DFT results

Within r2SCAN, Pt2Si (I4/mmm) is found to have a heat of formation of -0.77 eV per atom. In the lab, it shows a formation enthalpy of -190 kJ/mol (298.15 K, calorimetry).

Within r2SCAN, Gd3Os (Pnma) is found to have a heat of formation of -0.17 eV per atom.

HfMnFe4 (F-43m) was studied in r2SCAN, where its heat of formation equals -0.13 eV per atom.

CsCl-type CaCd was studied in r2SCAN, where its heat of formation equals -0.37 eV per atom.

Sc3Ni2Si3 (Cmcm) was studied in r2SCAN, where its heat of formation equals -0.90 eV per atom.

TiZn (P4/mmm) was studied in r2SCAN, where its heat of formation equals -0.26 eV per atom.

Within r2SCAN, Nb4AlC3 (P63/mmc) is found to have a heat of formation of -0.65 eV per atom.

BaZnS2 (Pnma) was studied in r2SCAN, where its heat of formation equals -1.69 eV per atom.

YFe4Si2 (Pnnm) was studied in r2SCAN, where its heat of formation equals -0.39 eV per atom.

Within r2SCAN, Mn3FeGe2 (Ibam) is found to have a heat of formation of -0.16 eV per atom.

double perovskite tricalcium tellurate was studied in r2SCAN, where its heat of formation equals -2.62 eV per atom.

Within r2SCAN, Pa3Al (I4/mmm) is found to have a heat of formation of -0.13 eV per atom.